KSb$_{2}$ [Fd$\bar{3}$m], neutral potassium monovacancy, 24-atom supercell
functional: DFT-LDA
remark: doubtful: the k-mesh, or the interpolation on it, may be too coarse
electronic DOS in a window of about ±0.4 eV centered on the Fermi energy: 0.277 states/eV per atom

Bi₂SSeTe [R3m, No. 160], 2D sheet, 3 monolayers
functional: PBE+D3(BJ)
energy of cleavage: 0.46 J m⁻²

Co$_{3}$Ni$_{4}$Sn$_{4}$ [P3m1], iron incorporated on the nickel sublattice (next to 4 Co, 1 Ni and 6 Sn), Fe doping level: 6.25%
functional: GGA-PBEsol
cell parameter a: 4.192 angstrom
c-axis length: 10.21 angstrom
average distance from the impurity site to the 11 nearest atoms: 2.708 angstrom
ΔV/V (per-atom volumes): 0.458 %

alpha-zirconium, (11$\bar{2}$0) slab, 9.6-Å-thick slab
functional: DFT-LDA
vacuum work function: 3.40 eV
experimental value: Zr (P63/mmc): work function 4.05 eV (photoelectric measurement)

Ga$_{4}$Al$_{3}$InSb$_{8}$ [P3m1]
functional: MACE-MPA-0 (machine-learned potential)
bulk modulus B: 49 GPa

CrTaO4 [I41md]
functional: r²SCAN+rVV10
largest on-site spin moment: 2.408 μ_B

CuSe$_{2}$ (copper diselenide) [Pa$\bar{3}$], (001) slab, 6.0-Å-thick slab
functional: r²SCAN
electronic DOS in a window of about ±0.2 eV centered on the Fermi energy: 0.807 states/eV per atom

ZrSnS$_{4}$ [P2/m], ultrathin sheet, 3-layer
functional: DFT-LDA
remark: doubtful: the gap is so narrow that the bands may be crossed or inverted
calculated minimum direct band gap: 0.731 eV

ordered In$_{0.5}$Ga$_{0.5}$Te [R$\bar{3}$m], lead incorporated on the indium sublattice, sublattice concentration 1/13
functional: r²SCAN
electronic DOS in a window of about ±0.4 eV centered on the Fermi energy: 0.391 states/eV per atom

ordered Sn$_{0.5}$Ge$_{0.5}$ [P6$_{3}$/mmc], (10$\bar{1}$0) slab, 10.1-Å-thick slab
functional: GGA-PBE
vacuum work function: 4.13 eV

Ta2NbN3 [P-6], neutral Ta vacancy (6-fold site), 36-atom cell
functional: GGA-PBEsol
electronic DOS in a window of about ±0.4 eV centered on the Fermi energy: 0.201 states/eV per atom

Al$_{3}$NP$_{2}$ [C222], neutral nitrogen-on-phosphorus antisite defect (site 1 of 3), 24-atom cell, chemical potentials of the pure elements
functional: PET-OMAD-S (machine-learned potential)
defect formation energy: -0.57 eV